Calculated properties

- hafnium titanium carbide HfTi<sub>4</sub>C<sub>5</sub> (I4/mmm), (110) surface plane, film thickness 8.7 Å: HSE06 (remark: doubtful: it includes the strain energy of another functional's geometry) γ<sub>surf</sub> 1.8 J m⁻²
- V-Pd-Au compound V<sub>2</sub>PdAu<sub>5</sub> (I4/mmm): PBEsol formation enthalpy 0.0 eV atom⁻¹
- NbRh (P4/mmm): LDA N(E) within ~0.4 eV of E<sub>F</sub> 0.813 states/eV per atom
- rubidium silver selenide RbAg<sub>3</sub>Se<sub>2</sub> (C2/m), Ag<sub>Se</sub><sup>0</sup> (site 1 of 2), 36-atom cell, chemical potentials of the pure elements: LDA (remark: doubtful: it includes the strain energy of another functional's geometry) E<sub>f</sub> 2.0 eV
- Ho₃CuSiS₇ (P6₃), V_S[0] center (site 1 of 3), 24-atom host supercell: HISS calculated largest energy gap near the Fermi level 1.939 eV, calculated E<sub>LUMO</sub> − E<sub>HOMO</sub> 1.939 eV, net spin magnetic moment per cell 24 μB, maximum local spin moment 3.994 μB
- Zn2SeTe (Cm), (010) surface, 6.2 Å film: SG4 electron affinity (EA) 3.5 eV
- PuBr<sub>3</sub> (plutonium tribromide) (Cmcm), freestanding sheet, 2L: LDA+U calculated electronic band gap 2.1 eV
- Ga<sub>2</sub>In<sub>5</sub>P<sub>5</sub>As<sub>2</sub> (Imm2), Si<sub>As</sub> (next to 4 In), on 1 of 4 sublattice sites: PET-OMAD-S+D3(BJ) (machine-learned potential) substitution energy E<sub>sub</sub> 1.3 eV
- Ge3Si2C (P3m1): PET-MAD-S 1.6 (machine-learned potential) V/N 18 Å³ per atom
- α-sodium metavanadate: WC calculated minimum vertical band gap 3.424 eV; vs expt.: band gap 3.1 eV (powder, 295 K, diffuse reflectance)
- ThOs2 (Fd-3m), neutral Th vacancy, 24-atom cell: SCAN N(E) within ~0.4 eV of E<sub>F</sub> 0.933 states/eV per atom
- IrPd3Ge2Si2 (Pm), As substituting for Ge (site 2 of 2), 25% As: HSE06 N(E) within ~0.4 eV of E<sub>F</sub> 0.212 states/eV per atom